First-principles data

Task: estimate the GGA-PBEsol result for Cu₅Fe (Cmmm, orthorhombic).
Answer: elastic Debye temperature 377.5 K

Task: estimate the HSE12 result for Ba₅SrLa₂Cd₈ (I4/mmm, tetragonal).
Answer: density of states within about 0.4 eV of the Fermi level 0.701 states/eV per atom

Q: What does PET-OMAD-S (machine-learned potential) give for PbCdSnS₃ (P3m1, trigonal)?
A: The shear modulus (Hill average) is 25.76 GPa, the Young's modulus (Hill average) is 67.95 GPa, the elastic constant C11 is 92.16 GPa, the elastic constant C12 is 47.04 GPa, the elastic constant C13 is 48.13 GPa and the elastic constant C33 is 92.21 GPa.

Q: What does GLLB-SC give for WAlO4 (C2/m) (+2.4% biaxial strain in the (001) plane, other dimensions held) (remark: doubtful)?
A: The hole mass (harmonic mean over directions) is 8.839 m_e.

Q: What does GGA-PBEsol give for SrCaIrPtSn4 (Amm2)?
A: The volume is 23.0 Å³/atom.

Q: What does GGA-PBEsol give for Hf₃Nb₂C₃N₂ (I4/mmm, tetragonal)?
A: The elastic constant C33 is 592.9 GPa, the elastic constant C44 is 158.2 GPa, the Poisson's ratio (Hill average) is 0.224, the longitudinal speed of sound in a polycrystal is 6.886 km/s, the transverse speed of sound in a polycrystal is 4.107 km/s and the elastic Debye temperature is 600.7 K.

Q: What does HSE give for Sc5SiSeS3 (Cm) (-1.2% biaxial strain in the (010) plane)?
A: The computed band gap is 0.00 eV.

Q: What does r²SCAN give for LaCoGe₃ (I4mm, tetragonal) ((001)-plane biaxial strain: -1%)?
A: The volume is 18.3 Å³/atom.
As measured, unstrained LaCoGe3 (I4mm) has a volume of 18.67 Å³/atom (diffraction).

Task: estimate the GGA-PBEsol result for Mg₃In₂Ga₃ (Immm, orthorhombic).
Answer: formation energy -0.09 eV/atom

Q: What does r²SCAN give for Ca₂YTe₃ (P3̄m1, trigonal)?
A: The volume is 31.1 Å³/atom.

Task: estimate the HSEsol result for TaZn₃ (I4/mmm, tetragonal).
Answer: volume 14.8 Å³/atom

Task: estimate the SevenNet-l3i5 (machine-learned potential) result for beta-magnesium molybdate (C2/m, monoclinic) (+4.5% uniaxial strain parallel to [100]).
Answer: energy relative to the unstrained cell 8.041 meV/atom and uniaxial stress, positive in tension 4.121 GPa

Task: estimate the MACE-MPA-0 (machine-learned potential) result for Sn₅Se₄Te (I4/mmm, tetragonal).
Answer: volume 28.7 Å³/atom

Q: What does BEEF-vdW give for HP1-silicon(IV) sulfide (P2₁/c, monoclinic) (-3.6% uniaxial strain parallel to [001])?
A: The electron effective mass is 0.90 m_e.

Task: estimate the DFT-LDA result for La₈Pt₂Se₂TeS₃ (C2/m, monoclinic).
Answer: density of states within about 0.4 eV of the Fermi level 0.705 states/eV per atom

Q: What does mBEEF give for Ag₂SrO₂ (P3̄m1, trigonal)?
A: The density of states within about 0.2 eV of the Fermi level is 0.425 states/eV per atom.

Q: What does OFR2 give for MnFeGe2 (P4/mmm) (remark: doubtful)?
A: The volume is 12.2 Å³/atom.

Q: What does r²SCAN give for GdCoPb₅ (P4/mmm, tetragonal) (in the unit cell of GdCoIn₅)?
A: The density of states within about 0.2 eV of the Fermi level is 0.392 states/eV per atom, the spin polarisation near the Fermi level is 10.92 % and the largest spin moment on one atom is 6.798 μB.

Q: What does HSE give for Mo₃Mg (Pm3̄n, cubic) (in the unit cell of Mo₃Zn)?
A: The bulk modulus is 252 GPa.

Q: What does AM05 give for MnRhCoGe (F4̄3m, cubic) (-2% uniaxial strain parallel to [111])?
A: The density of states within about 0.2 eV of the Fermi level is 0.315 states/eV per atom, the mean Fermi velocity is 5.302 10⁵ m/s, the spin polarisation near the Fermi level is 66.58 % and the largest spin moment on one atom is 3.237 μB.

Task: estimate the PBEsol+U result for Sr₂UZnO₆ (Fm3̄m, cubic) (remark: without LO-TO splitting).
Answer: highest zone-center phonon 798 cm-1

Task: estimate the HSE06+D3(BJ) result for Al₄N₂PAs (Pmm2, orthorhombic).
Answer: onset of strong absorption (10 per μm) 2.262 eV, reflectance at 589 nm 25.27 %, refractive index at 589 nm 2.994, extinction coefficient at 589 nm 0.275, refractive index at 193 nm 2.337 and extinction coefficient at 193 nm 1.490

Q: What does HSE give for Sc3Ir2Mg3 (P-62m)?
A: The bulk modulus is 92 GPa.

Task: estimate the HSE12s result for CmPd₃ (Pm3̄m, cubic).
Answer: magnetic moment 0.00 μB/atom